Simulation summary

- Sb2Te3 (antimony telluride) in R-3m, #166, under biaxial strain of -3% in the (0001) plane: LDA (remark: without LO-TO splitting) maximum zone-center phonon frequency (no LO-TO splitting) 176 cm-1; vs expt.: unstrained Sb2Te3 (R-3m): highest zone-centre phonon 166.4 cm⁻¹ (Raman)
- Nb2C (diniobium carbide) in P-3m1, #164, under biaxial strain of -1% in the (0001) plane: PBEsol (remark: without LO-TO splitting) maximum zone-center phonon frequency (no LO-TO splitting) 644 cm-1
- AsSbSTe2 in R3m, #160, pressurized to 1 GPa: PBE+D3(BJ) (remark: without LO-TO splitting) maximum zone-center phonon frequency (no LO-TO splitting) 215 cm-1
- 4H-silicon carbide in P63mc, #186, under biaxial strain of +3% in the (0001) plane: PBE (remark: without LO-TO splitting) maximum zone-center phonon frequency (no LO-TO splitting) 869 cm-1; vs expt.: unstrained SiC (3-layer polytype, F-43m): highest zone-centre phonon 795 cm⁻¹ (Raman)
- CuSe (copper(II) selenide) in P42/mmc, #131: LDA (remark: without LO-TO splitting) maximum zone-center phonon frequency (no LO-TO splitting) 275 cm-1; vs expt.: CuSe (hexagonal CuSe, P63/mmc): highest zone-centre phonon 262 cm⁻¹ (powder, micro-Raman spectroscopy)
- HfGaAs2F in P-6m2, #187: PET-MAD-S 1.6 (machine-learned potential) (remark: without LO-TO splitting) maximum zone-center phonon frequency (no LO-TO splitting) 298 cm-1
- WGeSi in I4mm, #107: PBE (remark: without LO-TO splitting) maximum zone-center phonon frequency (no LO-TO splitting) 354 cm-1
- Ni2Ta in I4/mmm, #139, under biaxial strain of +1.5% in the (100) plane: EAM (force field) (remark: without LO-TO splitting) maximum zone-center phonon frequency (no LO-TO splitting) 256 cm-1
- Bi2AgMg4Sb3 in Pm, #6: PET-OMAD-S (machine-learned potential) (remark: without LO-TO splitting) maximum zone-center phonon frequency (no LO-TO splitting) 247 cm-1
- HfO2 in P42/nmc: SevenNet-l3i5 (machine-learned potential) (remark: without LO-TO splitting) maximum zone-center phonon frequency (no LO-TO splitting) 671 cm-1; vs expt.: HfO2 (P21/c): highest zone-centre phonon 773 cm⁻¹ (Raman scattering)
- SnSiGe2 in P3m1, +3% biaxial strain in the (0001) plane: PET-OMAD-S (machine-learned potential) (remark: without LO-TO splitting) maximum zone-center phonon frequency (no LO-TO splitting) 327 cm-1
- Al6NAs5 in P3m1, #156: PET-OMat-S (machine-learned potential) (remark: without LO-TO splitting) maximum zone-center phonon frequency (no LO-TO splitting) 682 cm-1
- ZrSSe in P3m1: PBE+D3(BJ) (remark: without LO-TO splitting) maximum zone-center phonon frequency (no LO-TO splitting) 310 cm-1
- GaInSeTe in R3m, #160, under biaxial strain of -3% in the (0001) plane: PET-OMAD-S+D3(BJ) (machine-learned potential) (remark: without LO-TO splitting) maximum zone-center phonon frequency (no LO-TO splitting) 266 cm-1
- Co2Li11 in I-43m: SevenNet-l3i5 (machine-learned potential) (remark: not the ground state; without LO-TO splitting) maximum zone-center phonon frequency (no LO-TO splitting) 441 cm-1
- WC-type molybdenum mononitride in P-6m2, #187, under biaxial strain of -1.5% in the (0001) plane: PBE (remark: without LO-TO splitting) maximum zone-center phonon frequency (no LO-TO splitting) 502 cm-1